[DFT-PBEsol] Mg₃CdO₄ (space group Pm-3m), ε_biax = +1% in the (001) plane: ε(0) = 20
[DFT-PBE] TiPtSi (space group F-43m): ε(0) = 23
[DFT-PBEsol] In₂GaAlO₆ (space group R3): ε(0) = 14
[DFT-PBEsol] 2H delafossite AgAlO₂: ε(0) = 11
[DFT (LDA)] rutile GeO₂: ε(0) = 13 [experiment: static permittivity 14.5 (single crystal, in the basal plane, infrared reflectance)]
[DFT-PBEsol] orthorhombic tridymite (SiO₂) (space group C222₁): ε(0) = 4 [experiment: SiO2 (amorphous, fused quartz): static permittivity 3.9 (at 1 MHz)]
[DFT-PBEsol] Ga2Al3P5 (space group C2), on the lattice of Ga2Al3As5: ε(0) = 13
[DFT-PBE] SrTiO₃ (space group Amm2), under uniaxial strain of +1.5% in the [001] direction: ε(0) = 122 [experiment: unstrained SrTiO3 (cubic, Pm-3m): static permittivity 310]
[DFT-PBEsol] In₂AlP₃ (space group P3m1) (remark: doubtful): ε(0) = 13
[DFT-r2SCAN] wurtzite AlN (space group P63mc), +2.4% biaxial strain in the (0001) plane: ε(0) = 9 [experiment: unstrained AlN (hexagonal, P63mc): static permittivity 8.5]
[DFT-PBE] MgS (space group P6₃mc): ε(0) = 7 [experiment: MgS (rock salt, Fm-3m): static permittivity 11]
[DFT-PBEsol] rocksalt LiH, under uniaxial strain of +1.6% in the [111] direction, other dimensions fixed: ε(0) = 14 [experiment: unstrained LiH (Fm-3m): static permittivity 13.2 (298 K, lithium-6 isotope)]
[DFT-PBEsol] CaB₂SnO₆ (space group R-3), pressurized to 12 GPa: ε(0) = 9
[DFT-PBEsol] ZnWO₄ (space group P2/c), under uniaxial strain of +0.75% in the [100] direction: ε(0) = 18 [experiment: unstrained ZnWO4 (P2/c): static permittivity 16.6]
[DFT (LDA)] B1 AgCl, ε_biax = +0.5% in the (001) plane: ε(0) = 12 [experiment: unstrained AgCl (Fm-3m): static permittivity 11.2 (298 K)]
[DFT-PBEsol] half-Heusler TaFeSb (space group F-43m): ε(0) = 36
[DFT-PBEsol] PbCl2-type BaBr₂: ε(0) = 11
[DFT-PBEsol] delafossite ScCuO₂ (space group R-3m), under uniaxial strain of +1.2% in the [0001] direction: ε(0) = 14
[DFT-PBEsol] ZrO₂ (space group Pbcn): ε(0) = 31 [experiment: ZrO2 (phase not stated): static permittivity 25 (approximate value)]
[DFT-PBEsol] α-PbO2-type TiO₂: ε(0) = 66 [experiment: TiO2 (rutile, P42/mnm): static permittivity 100 (static)]
[DFT-PBE] tetragonal HfO₂: ε(0) = 137 [experiment: HfO2 (phase not stated): static permittivity 25 (bulk value)]
[DFT-PBEsol] sphalerite (ZnS), pressurized to 1.5 GPa: ε(0) = 9 [experiment: ZnS (sphalerite, F-43m): static permittivity 8.32 (single crystal, clamped (constant strain))]
[DFT-r2SCAN] NaLiTe (space group P4/nmm): ε(0) = 10
[DFT-PBE] ScGaN₂ (space group R-3m), ε_biax = +1% in the (10-10) plane: ε(0) = 63